Measurements on Cs3W2Cl9 (phase not stated) find a formation enthalpy of -2507 kJ/mol (298 K, combustion and solution calorimetry). At the r2SCAN+U+rVV10 level, Cs3W2Cl9 [P-3m1, #164] shows a ΔEf of -1.66 eV atom⁻¹.
According to r2SCAN meta-GGA, GdPdIn [P-62m] has a ΔEf of -0.86 eV atom⁻¹.
At the r2SCAN meta-GGA level, BaZrWN4 [I-4] shows a calculated Eg (direct) of 2.90 eV.
According to r2SCAN+rVV10, Cs2NaCrBr6 [P-3m1, #164] has a calculated Eg (direct) of 2.36 eV.
According to HSE06 hybrid DFT, GaNbO4 [P2/c] has a calculated Eg (direct) of 4.80 eV.
At the r2SCAN+rVV10 level, Th(PO4)Cl [Pbcm, #57] shows a calculated density of 4.91 g/cm3, an energy relative to competing phases of 24 meV per atom and a cohesive energy of 6.30 eV atom⁻¹.
According to r2SCAN meta-GGA, Ti3V3Ge2B [P-62m, #189] (nonmagnetic calculation) has a cell volume per atom of 13.8 Å3/atom.
At the r2SCAN+rVV10 level, KLi4Br5 [P21, #4] shows a cell volume per atom of 26.6 Å3/atom.
According to LDA against the same mixture, BePt(CN)2 [R3m] (compare: mixture) has an E(compound) − E(competing-phase mixture) in DFT-LDA of 421 meV per atom.
According to r2SCAN meta-GGA, Mn2CoH7 [Imm2, #44] has a maximal altermagnetic spin-splitting energy of 0.58 eV, an average AM spin splitting of 0.126 eV and an energy by which the lowest altermagnetic ordering is favored over its best non-AM competitor of 0.3 meV per magnetic atom.
According to r2SCAN+rVV10, Cs2PtCl4 [P4/mmm, #123] has a magnetic moment per atom of 0.00 Bohr magnetons per atom.
According to r2SCAN meta-GGA, CaNiAl2 [Cmcm] has a calculated density of 3.40 g/cm3, an energy relative to competing phases of -18 meV per atom, a cohesive energy of 3.98 eV atom⁻¹ and a DOS(EF) of 0.45 per eV per atom.
At the DFT (PBE) level, Hg2B6O11 [P1, #1] shows a calculated density of 1.53 g/cm3 and a cohesive energy of 5.74 eV atom⁻¹.
At the r2SCAN meta-GGA level, Be2FeN2 [P-3m1, #164] shows a max. atomic moment of 3.42 μ_B, a saturation magnetization of 0.00 T and a lowest energy among non-FM spin configurations, referenced to FM of -34 meV per magnetic atom.
At the r2SCAN meta-GGA level, Sc6IrTe2 [P-62m, #189] shows a calculated density of 5.98 g/cm3, an energy relative to competing phases of 8 meV per atom, a cohesive energy of 4.89 eV atom⁻¹ and a DOS(EF) of 0.93 per eV per atom.
According to r2SCAN meta-GGA, Re2OsAl4Si2 [P4/mmm, #123] has a calculated density of 9.85 g/cm3 and a cohesive energy of 5.75 eV atom⁻¹.
At the DFT (PBE) level, K2NaAlSb2 [Ibam] shows a calculated density of 3.09 g/cm3, an energy relative to competing phases of -51 meV per atom and a cohesive energy of 2.42 eV atom⁻¹.
As measured, LaTaO4 (monoclinic P21/c) has an electronic permittivity of 4.63 (ceramic, 300 K, infrared reflectivity fit). According to r2SCAN meta-GGA, LaTaO4 [P2/c] has a r2SCAN high-frequency relative permittivity of 4.33.
According to r2SCAN meta-GGA, CoAlSi [I4/mmm, #139] has a cell volume per atom of 13.2 Å3/atom.
According to r2SCAN meta-GGA, TaSi2PN6 [P-1, #2] has a ΔEf of -0.94 eV atom⁻¹.
At the r2SCAN+U level, NbV3O8 [Immm] shows a ΔEf of -2.63 eV atom⁻¹.
At the r2SCAN meta-GGA level, EuPdTl2 [Cmcm, #63] shows a calculated density of 11.11 g/cm3, an energy relative to competing phases of -13 meV per atom, a cohesive energy of 3.11 eV atom⁻¹ and a DOS(EF) of 0.61 per eV per atom.
At the r2SCAN meta-GGA level, double perovskite LiBa2IO6 shows a reaction energy for O2 evolution of 2.70 eV per molecule and a weight fraction released as O2 in the first step of 12.7 %.
According to r2SCAN meta-GGA, NbFe3Co4 [Im-3m, #229] has a cell volume per atom of 12.2 Å3/atom.